Computed values

At the PET-OMat-S (machine-learned potential) level, Mg5HgSTe5 in Cm (remark: without LO-TO splitting) shows a highest zone-center phonon of 296 cm-1. At the GW (G0W0 from PBE) level, 2H-aluminum phosphide (under uniaxial strain of +3% in the [11-20] direction, other dimensions fixed) shows a calculated band gap of 2.44 eV. Experimentally, unstrained AlP (F-43m) has a band gap of 2.45 eV (300 K, indirect absorption edge). At the r2SCAN+D3(BJ)-ATM level, In4NPAs2 in P1 (P1 chemical order, 58% hetero-pairs) (remark: doubtful: it includes the strain energy of another functional's geometry) shows an energy relative to the Cm order with 46% unlike pairs of -10.01 meV/atom. At the PET-MAD-S 1.6+D3(BJ) (machine-learned potential) level, Ga3Al2As2Sb3 in Imm2 (+3.6% shear strain between [001] and [010]) shows an energy relative to the unstrained cell of 4.687 meV/atom and a shear stress of 1.599 GPa.